Calculated properties

Formula, Space group, Case, Theory, Remark, Result, measured
Sc2PSb, P4/mmm, -, HSE06 hybrid DFT, -, V/N 22.1 Å³ per atom, -
Sr3SSe2, P-3m1, -, GGA-PBEsol, -, hole effective mass (harmonic mean over directions) 0.463 m₀; shear modulus (VRH average) 30.87 GPa; isotropic Young's modulus in the Voigt–Reuss–Hill (VRH) scheme 76.24 GPa; elastic stiffness constant C11 86.59 GPa; elastic stiffness constant C12 24.53 GPa, -
BeZn4S5, I-4m2, "(001) biaxial strain, ε = -1.2%", HISS, -, minimum optical phonon frequency ω_min at the Γ point (imaginary modes negative) 74.85 cm-1, -
Rb2AsPSe6, Imm2, -, HSE06 hybrid DFT, -, average distance between As and its 4 nearest neighbours 2.324 Å, -
LaTaO4, I41/a, -, evGW@r2SCAN, -, calculated Eg 7.92 eV, -
Sr2CdSn3, Cm, -, HSE06 hybrid DFT, -, DOS near EF (about ±0.2 eV) 0.223 states/eV per atom; shear modulus (VRH average) 14.96 GPa; isotropic Young's modulus in the Voigt–Reuss–Hill (VRH) scheme 39.59 GPa; ν (Hill average) 0.324; vL (polycrystal) 3.130 km s⁻¹; shear sound speed (polycrystalline) 1.598 km s⁻¹, -
Ti4ZnInO2, P-6m2, "(10-10) biaxial strain, ε = -1.2%", HISS, -, V/N 13.1 Å³ per atom, -
WMoS3Se, P3m1, at p = 2 GPa, r2SCAN+rVV10, -, calculated smallest direct gap 1.200 eV, -
Pb3SnSe4, Cmmm, -, GGA-PBEsol, -, shear modulus (VRH average) 30.48 GPa; isotropic Young's modulus in the Voigt–Reuss–Hill (VRH) scheme 77.00 GPa; ν (Hill average) 0.263; vL (polycrystal) 3.473 km s⁻¹; shear sound speed (polycrystalline) 1.970 km s⁻¹; elastic-constant Debye temperature TD 215.0 K, -
TiNbCoSi2, I-4m2, at p = 7.5 GPa, GGA-PBEsol, -, V/N 14.3 Å³ per atom, -
Ca3AsF3, P21/m, -, GGA-PBEsol, -, formation energy -2.82 eV atom⁻¹, -
Sc2TaNbGe2, P-4m2, -, MACE-MPA-0 (machine-learned potential), -, V/N 19.0 Å³ per atom, -
CdZnSSe, Cm, -, GGA-PBEsol, without LO-TO splitting, maximum zone-center phonon frequency (no LO-TO splitting) 287 cm-1, -
AgCu, P63/mmc, -, BEEF-vdW, without LO-TO splitting, maximum zone-center phonon frequency (no LO-TO splitting) 243 cm-1, -
3R-molybdenum diselenide, -, +1% uniaxial deformation along [1-100], PET-MAD-S 1.6+D3(BJ) (machine-learned potential), -, V/N 20.7 Å³ per atom, -
Ba4SiGeS4Se4, Pm, -, HSE06 hybrid DFT, -, calculated smallest direct gap 3.170 eV, -
In5AlP6, P-4m2, -, PET-OMat-S (machine-learned potential), -, formation energy -0.29 eV atom⁻¹, -
LuSc2F9, R-3, -, GGA-PBEsol, -, compression modulus 79 GPa, -
Al2S2Te, I41md, -, r2SCAN meta-GGA, -, elastic stiffness constant C13 16.52 GPa; elastic stiffness constant C33 57.34 GPa; elastic stiffness constant C44 24.93 GPa; ν (Hill average) 0.205; vL (polycrystal) 4.435 km s⁻¹; shear sound speed (polycrystalline) 2.701 km s⁻¹, -
AuCu, I41/amd, -, r2SCAN+D3(BJ)-ATM, -, DOS near EF (about ±0.2 eV) 0.282 states/eV per atom; Fermi velocity averaged over the Fermi surface 10.89 10⁵ m/s, -
AuGa4AlSb6, P3m1, -, vdW-DF2, -, V/N 33.0 Å³ per atom, -
TaPt2, I4/mmm, -, PET-OMat-S (machine-learned potential), -, formation energy -0.76 eV atom⁻¹, -
Hg2Zn, P-3m1, -, GGA-PBEsol, doubtful, Fermi velocity averaged over the Fermi surface 11.98 10⁵ m/s, -
omega-zirconium, -, -, DFT-LDA, -, minimum optical phonon frequency ω_min at the Γ point (imaginary modes negative) 61.55 cm-1, -
Ta2WTi, Fm-3m, lattice fixed to that of Ta2WCu, vdW-DF-cx, -, minimum optical phonon frequency ω_min at the Γ point (imaginary modes negative) 142.8 cm-1, -
Ta2NbSi2, P4/mbm, -, HSE06 hybrid DFT, -, V/N 15.6 Å³ per atom, -
Co2PdAl3, P4/mmm, -, mBEEF, -, DOS near EF (about ±0.2 eV) 0.264 states/eV per atom, -
δ-NbNi3, -, -, rev-vdW-DF2, -, V/N 12.2 Å³ per atom, volume 12.32 Å³/atom (diffraction)
VPtSSe3, Pm, -, r2SCAN meta-GGA, doubtful: it includes the strain energy of another functional's geometry, formation energy -0.63 eV atom⁻¹, -
delta-gallium(II) selenide, P63mc, +1% uniaxial deformation along [11-20], r2SCAN+D3(BJ), -, average lateral strain -0.238 %, -
HgMn3STe3, Amm2, lattice fixed to that of HgZn3STe3, vdW-DF2, -, DOS near EF (about ±0.2 eV) 0.463 states/eV per atom; spin polarisation in the vicinity of the Fermi level -29.10 %; largest atomic spin magnetic moment 4.189 Bohr magnetons, -
BaSbO3, R-3, -, vdW-DF2, -, elastic stiffness constant C11 139.5 GPa; elastic stiffness constant C12 120.1 GPa; elastic stiffness constant C13 69.94 GPa; elastic stiffness constant C33 179.6 GPa; elastic stiffness constant C44 33.19 GPa, -